We ran r2SCAN+rVV10 on orthorhombic Ga(SH)S (No. 29) and found that its magnetic moment is 0.00 μB per atom.
We ran r2SCAN+rVV10 on Cr2SiO8 (P-3) and found that its formation energy is -1.99 eV per atom.
We ran r²SCAN on tetragonal Cd4BeTe5 (No. 82) and found that its electronic permittivity by r2SCAN is 7.49.
When cubic Nb6InBi (No. 200) is calculated with r2SCAN+rVV10, the bulk modulus is 168 GPa.
When the (1 1 0) face of L21 MgNi2Sn (spin-restricted) is calculated with r²SCAN, the work function is 4.21 eV.
When the (3 3 -1) face of monoclinic Zr6Nb6C11 (No. 12) is calculated with r²SCAN, the work function is 3.54 eV.
We ran r²SCAN on tetragonal Sr4LaSe5 (No. 139) and found that its shear modulus is 32 GPa and its Young's modulus is 79 GPa.
We ran r2SCAN, against HSE06's band edges on the S(i) defect in rutile titanium dioxide (No. 136) and found that its defect's donor level, below the conduction-band bottom is 0.77 eV.
When the (30-31) surface of SrPd5 (P6/mmm) is calculated with r²SCAN, the surface energy is 1.37 J/m².
When triclinic Ni8MnRh15O32 (No. 1) is calculated with HSE06, the calculated band gap is 2.30 eV.
We ran r²SCAN on the (11-20) surface of Nb6Zn7 (R-3m) and found that its surface energy is 2.20 J/m².
We ran r²SCAN on the (0 1 0) face of orthorhombic NbIr5 (No. 65) and found that its work function is 4.96 eV.
We ran the study of doping limits (r2SCAN, against HSE06's band edges) on orthorhombic CsDyZnTe3 (No. 63) and found that its n-type doping limit below the conduction-band bottom is 0.37 eV and its p-type doping limit above the valence-band top is -0.54 eV.
We ran r²SCAN on orthorhombic Zr3SiC (No. 63) and found that its bulk modulus is 156 GPa.
We ran HSE06 on AuScS2 (R-3m) and found that its calculated band gap is 2.21 eV.
We ran r²SCAN on orthorhombic LaGaOS2 (No. 57) and found that its bulk modulus is 85 GPa.
Experiment gives WB (I41/amd) a density of 16 g/cm³ (tetragonal, X-ray density) and a cohesive energy of 7.73 eV per atom (tetragonal, atomization energy from thermochemical data at 298 K). When alpha-tungsten monoboride (No. 141) is calculated with r²SCAN, the density is 15.63 g/cm³, the cohesive energy is 7.46 eV/atom and the states at Fermi level is 0.28 per eV per atom.
Experimentally, Rb2HgSnTe4 (I-42m) has a volume of 35.31 Å³/atom (100 K, diffraction). We ran r2SCAN+rVV10 on tetragonal Rb2HgSnTe4 (No. 121) and found that its volume is 35.8 Å³ per atom.
When VAl (Cmmm) is calculated with r²SCAN, the density is 4.45 g/cm³, the energy above competing phases is -3 meV/atom, the cohesive energy is 4.44 eV/atom and the states at Fermi level is 0.37 per eV per atom.
We ran r2SCAN+rVV10 on the (123) surface of LiZnPS4 (I-4) and found that its surface energy is 0.49 J/m².
We ran r2SCAN+rVV10 on rhombohedral Ge2TeSe (No. 166) and found that its magnetic moment is 0.00 μB per atom.
We ran r2SCANh on Mg2Si (Fm-3m) and found that its magnetic moment is 0.00 μB per atom.
We ran HSE06 on LiWO2(PO4) (Pna21) and found that its calculated least direct gap is 4.91 eV.
When triclinic Sr7NiRh8Te8O48 (No. 1) is calculated with HSE06, the density is 5.44 g/cm³ and the energy above competing phases is 5 meV/atom.
When tetragonal Hf4N5 (No. 87) is calculated with r²SCAN, the elongation of the equilibrium shape is 1.01, the flatness of the equilibrium shape is 1, the share of the equilibrium shape on its main form of face is 61.1 %, the mean surface energy of the equilibrium shape is 1.43 J/m², the formation energy of a 5 nm particle is -1.693 eV per atom and the sphericity of the equilibrium shape is 0.83.
When Cs16SrHg7I8Br24 (Cm) is calculated with HSEsol, the calculated least direct gap is 3.55 eV, the calculated band gap with spin-orbit coupling is 3.33 eV, the density is 4.49 g/cm³ and the energy above competing phases is 21 meV/atom.
When Sc2N (R-3m) is calculated with GGA-PBEsol, the bulk modulus is 106 GPa.
When orthorhombic Au6CdIn (No. 38) is calculated with r²SCAN, the calculated band gap is 0.00 eV.
We ran r2SCAN+rVV10 on monoclinic Nb5Te8 (No. 12) and found that its flatness of the equilibrium shape is 3.68, its share of the equilibrium shape on its main form of face is 65 %, its mean surface energy of the equilibrium shape is 0.42 J/m² and its formation energy of a 5 nm particle is -0.398 eV per atom.
When orthorhombic Y2Ni2In (No. 65) is calculated with r2SCAN+rVV10, the volume is 20.1 Å³ per atom.
When trigonal GaSiO3 (No. 162) is calculated with r²SCAN, the density is 4.22 g/cm³, the energy above competing phases is 234 meV/atom and the cohesive energy is 5.49 eV/atom.
We ran RPBE on the (101) surface of In5Sn2Bi5 (C2/m) and found that its surface energy is 0.18 J/m².